First-principles data

PET-MAD-S 1.6 (machine-learned potential) gives a freestanding sheet of MoReS2Se2 (+4.5% uniaxial strain in its plane, at right angles to a shortest lattice vector) an energy relative to the unstrained cell of 11.43 meV/atom and a uniaxial stress, positive in tension of 2.939 N/m. PBE predicts that B8P3As2Sb3 (P3m1) has an energy of formation of 0.12 eV/atom. MACE-MPA-0 (machine-learned potential) predicts that Ru2Rh3CoAl6 (Pmmm, #47) has a lowest optical phonon at the zone centre (negative if imaginary) of 91.86 cm⁻¹. PET-MAD-S 1.6 (machine-learned potential) predicts that ScInN2 (P4/mmm) (+0.5% uniaxial strain along [001]) has a lowest optical phonon at the zone centre (negative if imaginary) of 169.2 cm⁻¹. PW91 gives AgCuCd (Imma, #74) a volume of 17.2 Å³/atom. PBE predicts that ordered In0.5Al0.5Sb (P-4m2, #115) has a bulk modulus of 43 GPa. PBE gives RuRhCo2 (P3m1, #156) (+1.5% biaxial strain in the (0001) plane, other dimensions held) a computed band gap of 0.00 eV. r²SCAN predicts that B2 ScAl (-1.5% biaxial strain in the (001) plane) has a density of states within about 0.2 eV of the Fermi level of 0.379 states/eV per atom, a mean Fermi velocity of 4.925 10⁵ m/s, an energy relative to the unstrained cell of 1.911 meV/atom and a mean in-plane stress, positive in tension of -0.996 GPa. PBE gives hexagonal Laves phase TaFe2 a lattice constant a of 4.785 Å, a lattice constant c of 7.849 Å, a density of 12.49 g/cm³ and a mean distance to the nearest neighbour of 2.521 Å. Measurements on it find a = 4.81, c = 7.86 Å (C14). RPBE predicts that SC16 gallium monoarsenide has a volume of 23.3 Å³/atom. Experiment gives GaAs (F-43m) a volume of 22.59 Å³/atom (diffraction). PBE gives CsHfBr3 (P63/mmc, #194) a density of states within about 0.2 eV of the Fermi level of 0.448 states/eV per atom. PET-OMat-S (machine-learned potential) predicts that a freestanding sheet of Li3Ga2FeS6 (remark: not the ground state) has a mean in-plane Young's modulus of the sheet of 32.90 N/m. LDA gives Ge2Si (P3m1) a volume of 21.6 Å³/atom. PBEsol predicts that LiAgGa2O4 (P3m1, #156) (-1.2% uniaxial strain along [0001]) has a mean transverse strain of 0.345 %. PBE predicts that B2 lithium chloride has a density of 1.994 g/cm³, a mean distance to the nearest neighbour of 2.841 Å, a lattice constant a of 3.280 Å and a shortest distance from Li to another atom of 2.841 Å. Experiment gives LiCl (rock-salt, Fm-3m) a density of 2.068 g/cm³ (298 K). PET-OMat-S (machine-learned potential) gives TiSiC2 (P3m1) an elastic constant C44 of 52.99 GPa, a Poisson's ratio (Hill average) of 0.297, a longitudinal speed of sound in a polycrystal of 9.023 km/s, a transverse speed of sound in a polycrystal of 4.851 km/s and an elastic Debye temperature of 706.7 K.